Simulation summary

With GGA-PBEsol, we obtain for Ba₂PbTe₃ in P-3m1 (+2% biaxial strain in the (0001) plane) a volume per atom of 39.6 Å^3/atom. Calculations on C₁₁H₂₄Cl₆Ga₂Te₂ in P-1 with TM (remark: doubtful: it includes the strain energy of another functional's geometry) yield a ΔHf of -0.37 eV per atom. With GGA-PBEsol, we obtain for MgPb₃S₄ in R-3m a volume per atom of 23.6 Å^3/atom. With r2SCAN+SOC, we obtain for Cu₂InSn in Pmmn (started as Pmmn) (remark: doubtful: it includes the strain energy of another functional's geometry) a ΔHf of 0.00 eV per atom. Calculations on Sr₃HfTiMnO₉ in P3m1 with PBEsol+DMFT yield a maximum long-time d-shell magnetic moment in the paramagnetic phase of 2.940 μ_B and a max. instantaneous d moment of 3.144 μ_B. With mBEEF, we obtain for InBiTe₂ in C2/c a D(E) averaged from about 0.2 eV below to about 0.2 eV above EF of 0.347 states/eV per atom. With r²SCAN, we obtain for Ca₂V₂N₃ in C2/m a D(E) averaged from about 0.2 eV below to about 0.2 eV above EF of 0.329 states/eV per atom. With r2SCAN+rVV10, we obtain for HgCN₂ in P2₁/c a volume per atom of 15.1 Å^3/atom. In the lab, HgCN2 (P21/c) shows a volume of 15.25 Å³/atom (diffraction). With TASK, we obtain for T-phase BiFeO₃ a net spin moment of 0.00 μB/atom. In experiments on BiFeO3 (perovskite), the saturation moment per atom is 0.01 μB (in a saturating field, 5 K, weak ferromagnetism of canted antiferromagnet, epitaxial film, SQUID magnetometry). With rMS-RPBEl, we obtain for Cr6AgSe8 in R-3 a D(E) averaged from about 0.4 eV below to about 0.4 eV above EF of 0.540 states/eV per atom. With GGA-PBEsol, we obtain for Y₈Fe₂InGa₅ in I4/mmm a net spin moment of 0.13 μB/atom. With MACE-MPA-0 (machine-learned potential), we obtain for AuSO₄ in I-4 an elastic constant C11 of -35.52 GPa, an elastic constant C12 of 149.7 GPa, an elastic constant C13 of 22.24 GPa, an elastic constant C33 of 41.23 GPa and an elastic constant C44 of 17.07 GPa. Calculations on Se in C222₁ with BEEF-vdW (remark: doubtful: it relaxed to a cell whose proportions differ from the given one's by over 8%) yield a volume per atom of 37.8 Å^3/atom. Experiment gives Se (P21/c) a volume of 30.28 Å³/atom (diffraction). With r²SCAN, we obtain for Ba₂Ag₂Zn₄GaPb in C2 (-1.6% uniaxial strain along [010]) a D(E) averaged from about 0.2 eV below to about 0.2 eV above EF of 0.413 states/eV per atom, a strain energy per atom of 0.642 meV atom⁻¹ and a uniaxial stress (+ tensile, − compressive) of -0.699 GPa. Calculations on Ti₂TaVN₂ in P4mm with r²SCAN yield a D(E) averaged from about 0.2 eV below to about 0.2 eV above EF of 0.476 states/eV per atom. Calculations on In₅Ga₃Te₄Se₄ in P3m1 (at 4 GPa) with HSE06+D3 yield a calculated electronic band gap of 0.77 eV. Calculations on GeSb₂S₄ in R-3m with r2SCAN+rVV10 yield a volume per atom of 22.5 Å^3/atom. Calculations on Fe₆TlSn in P4/mmm (no spin) with r²SCAN yield a D(E) averaged from about 0.2 eV below to about 0.2 eV above EF of 2.056 states/eV per atom. Calculations on NaCu₂InTiSe₄ in P-42m with vdW-DF-cx yield a calculated electronic band gap of 0.93 eV. Calculations on Fe₄Co₂PtNi₃ in Amm2 with vdW-DF2 (remark: doubtful: it includes the strain energy of another functional's geometry) yield a ΔHf of 0.00 eV per atom. Calculations on TaRh in P4/nmm with HSE (remark: doubtful: it includes the strain energy of another functional's geometry) yield a ΔHf of -0.57 eV per atom. With GGA-PBEsol, we obtain for NdAuIn3 in I4mm a net spin moment of 0.73 μB/atom. With HSE, we obtain for Pb₃O₄ in Pbam (+0.5% biaxial strain in the (001) plane) a calculated electronic band gap of 2.06 eV. As measured, unstrained Pb3O4 (red lead, P42/mbc) has a band gap of 2.14 eV. With optPBE-vdW, we obtain for WIn2OF5 in I4mm (at 3 GPa) a volume per atom of 16.8 Å^3/atom.